{"formula": "delafossite CuScO2", "sg": "R-3m", "case": "at 6 GPa", "xc": "optB88-vdW", "average DOS within approximately ±0.2 eV of the Fermi level [states/eV per atom]": 1.085, "mean Fermi velocity ⟨v_F⟩ [10⁵ m/s]": 1.680}
{"formula": "tetragonal CsPb2Cl5", "sg": "I4/mcm", "case": "at 3 GPa", "xc": "DFT-PBEsol", "conduction-band effective mass [m_0]": 0.49}
{"formula": "Rb2TeCl3I3", "sg": "R3m", "xc": "DFT-PBEsol", "formation enthalpy [eV per atom]": -1.13}
{"formula": "rhombohedral Hg5SSe2Te2", "sg": "R3m", "xc": "SevenNet-l3i5 (machine-learned potential)", "formation enthalpy [eV per atom]": -0.16}
{"formula": "trigonal TaSi2CGe2", "sg": "P3m1", "case": "at 12 GPa", "xc": "DFT-PBEsol", "remark": "doubtful: the cells may differ in a second way, such as a distortion that only some of them made, so their differences needn't come from the stated change", "volume per atom [Å³/atom]": 14.1}
{"formula": "In2S3", "sg": "R-3m", "xc": "HSEsol", "theoretical bandgap energy [eV]": 1.17, "observed": "In2S3 (I41/amd): band gap = 2.12 eV (powder, optical characterisation)"}
{"formula": "β-MnO2", "sg": "P42/mnm", "xc": "DFT-PBEsol", "remark": "not the ground state; doubtful", "average DOS within approximately ±0.2 eV of the Fermi level [states/eV per atom]": 0.210, "spin polarization ratio near the Fermi energy [%]": 34.56}
{"formula": "orthorhombic CaCdAsBr", "sg": "Pmm2", "case": "at 1 GPa", "xc": "AM05", "hole eff. mass (directional harmonic avg.) [m_0]": 1.878}
{"formula": "rhombohedral CoAlO3", "sg": "R-3", "case": "at 9 GPa", "xc": "AM05", "remark": "doubtful", "hole eff. mass (directional harmonic avg.) [m_0]": 4.259}
{"formula": "tetragonal Ca3Cu2O4Cl2", "sg": "I4/mmm", "case": "+1% biaxial strain in the (001) plane, other dimensions held", "xc": "TPSS", "theoretical bandgap energy [eV]": 0.00, "observed": "unstrained Ca3Cu2O4Cl2 (I4/mmm): band gap = 1.4 eV (single crystal, 77 K, scanning tunnelling spectroscopy)"}
{"formula": "orthorhombic Co5Pd3Si2Ge2", "sg": "Pmm2", "xc": "DFT-r2SCAN", "average DOS within approximately ±0.4 eV of the Fermi level [states/eV per atom]": 0.601, "spin polarization ratio near the Fermi energy [%]": -10.03, "largest local magnetic moment (spin contribution) [μ_B]": 1.394}
{"formula": "rock salt HfN", "sg": "Fm-3m", "xc": "DFT-PBE", "unit-cell edge length a [Å]": 4.534, "density ρ [g/cc]": 13.71, "average nearest-neighbor distance ⟨d_NN⟩ [Å]": 2.267, "shortest Hf–X distance (X in the first shell) [Å]": 2.267, "distance from hafnium to the furthest atom in its first coordination sphere [Å]": 2.267, "observed": "a = 4.5 Å (NaCl type), density = 13840 kg/m³"}
{"formula": "monoclinic AgCrO2", "sg": "C2/m", "xc": "DFT-PBEsol", "shortest Ag–X distance (X in the first shell) [Å]": 2.096, "distance from silver to the furthest atom in its first coordination sphere [Å]": 2.096}
{"formula": "orthorhombic WMo3S8", "sg": "Imm2", "case": "+1% biaxial strain in the (010) plane", "xc": "r²SCAN+rVV10", "theoretical minimum direct band gap [eV]": 1.511}
{"formula": "tetragonal Ba2TiSnO6", "sg": "P4/mmm", "case": "-1.5% biaxial strain in the (001) plane", "xc": "CHGNet 0.3.0 (machine-learned potential)", "volume per atom [Å³/atom]": 13.7}
{"formula": "trigonal Cd2AsCl", "sg": "P3m1", "case": "at 1.5 GPa", "xc": "PBE+D3(BJ)", "lowest optical phonon frequency at Γ (imaginary shown as negative) [cm-1]": 18.89}
{"formula": "Ga2AlAs2Sb", "sg": "Imm2", "case": "-2.25% uniaxial strain along [100]", "xc": "DFT-PBEsol", "strain energy per atom [meV/atom]": 4.140, "longitudinal stress in uniaxial tension (+) or compression (−) [GPa]": -2.348}
{"formula": "2H-SiC", "sg": "P63mc", "xc": "DFT (LDA)", "remark": "without LO-TO splitting", "highest phonon wavenumber at q = 0 (without LO–TO splitting) [cm-1]": 847, "observed": "SiC (3-layer polytype, F-43m): highest zone-centre phonon = 795 cm⁻¹ (Raman)"}
{"formula": "monoclinic CuGaAsCl", "sg": "Cc", "case": "+1.5% uniaxial strain along [010], other dimensions held", "xc": "DFT-PBE", "average nearest-neighbor distance ⟨d_NN⟩ [Å]": 2.354, "shortest Cl–X distance (X in the first shell) [Å]": 2.321, "distance from chlorine to the furthest atom in its first coordination sphere [Å]": 2.619}
{"formula": "hexagonal Cu3PSb", "sg": "P-6m2", "case": "at 10 GPa", "xc": "DFT-PBEsol", "volume per atom [Å³/atom]": 16.8}
{"formula": "MnFe2Pt4Ni5", "sg": "Pmm2", "case": "+1.5% uniaxial strain along [100]", "xc": "PET-OMat-S (machine-learned potential)", "strain energy per atom [meV/atom]": 1.523, "longitudinal stress in uniaxial tension (+) or compression (−) [GPa]": 2.128}
{"formula": "trigonal Na2VOF5", "sg": "P31", "xc": "PBE+U", "net magnetic moment μ [μB per atom]": 0.00}
{"formula": "rhombohedral Li2NbOsO6", "sg": "R3", "xc": "DFT-r2SCAN", "remark": "doubtful: it includes the strain energy of another functional's geometry", "formation enthalpy [eV per atom]": -2.09}
{"formula": "tetragonal Cd4HgSe5", "sg": "I-4m2", "xc": "rSCAN", "theoretical bandgap energy [eV]": 0.60}